DFT results

## tetragonal Ag₂AlInTe₄ (space group I-4, no. 82)
PET-OMat-S (machine-learned potential) results
bulk modulus: 39 GPa

## wurtzite CdTe, under biaxial strain of -1% in the (0001) plane
DFT-LDA results
volume: 33.1 Å³ per atom
measured: unstrained CdTe (F-43m): volume 34.01 Å³/atom (diffraction)

## trigonal O₈Si₃Zr (space group P3, no. 143), P = 1.5 GPa
DFT-LDA results
theoretical smallest direct gap: 5.084 eV

## cubic BaBrI (space group F-43m, no. 216)
DFT (PBEsol) results
remark: without LO-TO splitting
highest zone-center phonon: 95 cm⁻¹

## orthorhombic BInPSb (space group Pmm2, no. 25)
DFT (PBEsol) results
density of states within about 0.2 eV of the Fermi level: 0.446 states/eV per atom
mean Fermi velocity: 6.699 10⁵ m/s

## rhombohedral CdMgSSe (space group R3m, no. 160), uniaxially strained by +2.25% along [11-20]
DFT (PBEsol) results
electron effective mass: 0.15 electron masses

## monoclinic Cd₈SSe₇ (space group Pm, no. 6)
DFT (PBEsol) results
shortest distance from Se to its first shell of neighbours: 2.627 Å
longest distance from Se to its first shell of neighbours: 2.652 Å

## InScAsCl (space group R3m)
rev-vdW-DF2 results
lattice constant a: 4.061 Å
lattice constant c: 24.62 Å
density: 3.828 g/cm³
mean distance to the nearest neighbour: 2.634 Å
shortest distance from As to its first shell of neighbours: 2.640 Å
longest distance from As to its first shell of neighbours: 2.640 Å